Computed values

r²SCAN run on Nb2GaC MAX phase finished: volume per atom = 14.4 A^3/atom
GGA-PBE run on WS2, sheet, +6% uniaxial strain along a shortest lattice vector finished: DOS near E_F (about ±0.2 eV) = 0.364 states/eV per atom, E_strain = 28.00 meV/atom, 2D uniaxial stress σ (positive in tension) = 4.569 N/m
rigid-ion Morse (force field) run on Sr2ZrSnO6 (space group I4/m), -2.4% biaxial strain in the (100) plane, other dimensions held finished: E_strain = 20.80 meV/atom, mean in-plane stress σ_∥ (positive = tensile) = -10.77 GPa
GGA-PBEsol run on Na4BN2Cl (space group P4/mmm) finished: lowest ω_opt(Γ) (< 0 if imaginary) = 90.13 1/cm
GGA-PBEsol run on CaIrO3 (space group Cmcm), +0.8% biaxial strain in the (001) plane finished: volume per atom = 11.3 A^3/atom [lab value: unstrained CaIrO3 (Cmcm): volume 11.31 Å³/atom (293 K, diffraction)]
GGA-PBEsol run on CrPt2CoO4 (space group P-1), ε_biax = +1.6% in the (010) plane finished: longest Co–X distance (X = first-shell neighbor) = 1.920 Å, strain component in the direction normal to (010) = -1.754 %
GGA-PBE run on B2 MnPd (space group Pm-3m) (remark: not the ground state) finished: lattice parameter a = 3.123 Å, ρ = 8.798 g/cm3, ⟨d_NN⟩ = 2.704 Å [lab value: a = 3.15 Å (diffraction)]
GFN1-xTB (tight binding) run on nantokite (CuCl), ε_biax = +1.5% in the (110) plane, all other strains zero (remark: without LO-TO splitting) finished: top zone-centre optical mode = 210 1/cm [lab value: unstrained CuCl (F-43m): highest zone-centre phonon 173 cm⁻¹ (single crystal, 80 K, Raman)]
GGA-PBE run on Ga-I, pressure: 4 GPa finished: longest Ga–X distance (X = first-shell neighbor) = 2.756 Å, change in cell volume = -6.691 %
GGA-PBEsol run on Li2IrO3 (space group C2/m) finished: volume per atom = 12.7 A^3/atom
MS2 run on AlSb, two-dimensional (2D) nanosheet finished: DOS near E_F (about ±0.2 eV) = 0.478 states/eV per atom
WC run on body-centered cubic W finished: DOS near E_F (about ±0.2 eV) = 0.453 states/eV per atom, mean Fermi velocity ⟨v_F⟩ = 8.197 10⁵ m/s, Voigt–Reuss–Hill shear modulus = 154.9 GPa, E_Hill = 400.6 GPa, c11 = 539.7 GPa, c12 = 213.8 GPa [lab value: shear modulus 160 GPa (298 K, annealed), Young's modulus 410 GPa (bcc, 293 K), C11 523.27 GPa (bcc, single crystal, 300 K, adiabatic), C12 204.37 GPa (cubic, single crystal, 297 K)]
r²SCAN run on MgSnS2 (space group P4/mmm) finished: DOS near E_F (about ±0.2 eV) = 0.028 states/eV per atom
LDA run on RuP2 (space group Pnnm), with the lattice vectors of RuAs2 finished: Voigt–Reuss–Hill shear modulus = 108.8 GPa, E_Hill = 233.8 GPa, Voigt-Reuss-Hill Poisson ratio ν_VRH = 0.075, polycrystalline longitudinal sound velocity = 6.598 km s⁻¹, shear sound speed (polycrystalline) = 4.472 km s⁻¹
GGA-PBEsol run on Fe9AuSn2 (space group Cmmm) finished: magnetic moment per atom = 1.74 μ_B/atom
GGA-PBEsol run on WC-type CrC (space group P-6m2), -3% biaxial strain in the (0001) plane finished: volume per atom = 7.7 A^3/atom